BaCaOS in P6$_{3}$mc, #186 was studied in HISS+SOC, where its theoretical band gap equals 5.00 eV.
anti-La2O3-type Mg$_{3}$Sb$_{2}$ (uniaxial strain ∥ [0001]: +1.5%) was studied in GGA-PBEsol, where its theoretical band gap equals 0.17 eV. Experiment gives unstrained Mg3Sb2 (α, P-3m1) a band gap of 0.82 eV (298 K).
Within HSE, Zn$_{2}$PbO$_{4}$ in Cmmm, #65 (lattice fixed to that of Zn$_{2}$SnO$_{4}$) is found to have a theoretical band gap of 1.76 eV.
Y$_{2}$ZnPt$_{3}$ in R-3m, #166 was studied in GGA-PBEsol, where its theoretical band gap equals 0.00 eV.
Within r²SCAN, NaKTa$_{2}$S$_{4}$ in P-3m1, #164 is found to have a theoretical band gap of 0.89 eV.
Al$_{3}$B$_{2}$P$_{3}$Sb$_{2}$ in R3m, #160 was studied in r²SCAN+SOC, where its theoretical band gap equals 0.00 eV.
In2AlP2As in I-4m2 (at 2 GPa) was studied in DD-RSH-CAM, where its theoretical band gap equals 1.78 eV.
Within TASK, Ga$_{5}$P$_{2}$Sb$_{3}$ in I-4m2, #119 is found to have a theoretical band gap of 0.91 eV. When GaP0.40Sb0.60 (alloy, zinc blende, F-43m) is measured, the band gap is 1.04 eV (film, 300 K, spectroscopic ellipsometry).
cubic Laves phase LaCo$_{2}$ was studied in r²SCAN, where its theoretical band gap equals 0.00 eV.
Within GGA-PBEsol, SrIrGe$_{3}$ in I4mm, #107 (lattice fixed to that of SrNiGe$_{3}$) is found to have a theoretical band gap of 0.00 eV.
Within HSE, Ta$_{4}$ZnAlN$_{2}$ in P-6m2, #187 is found to have a theoretical band gap of 0.00 eV.
Within HSE, Mg$_{2}$ZnO$_{3}$ in P3m1, #156 (at 12 GPa) is found to have a theoretical band gap of 3.80 eV.